Calculated properties

1. AgMnPtO6 in C2/c: DFT-HSE06 calculated band gap 0.00 eV
2. Ta4SiSe8 in F-43m: DFT-r2SCAN calculated band gap 0.00 eV
3. dolomite-type BaTi(BO3)2 in R-3: GW (G0W0@r2SCAN) calculated band gap 5.00 eV
4. NaP4N7 in C2/c: DFT-HSE06 calculated band gap 5.75 eV
5. ordered K0.5Li1.5NpS3 in C2/m: DFT-HSE06 calculated band gap 2.10 eV
6. BaCa5 in P-62m: DFT-r2SCAN calculated band gap 0.00 eV
7. Ba2HfS4 in P2_1/m: DFT-HSE06 calculated band gap 3.44 eV
8. CoPdO2 delafossite: DFT-HSE06 calculated band gap 0.00 eV [observed: band gap 0 eV (a metal, no gap)]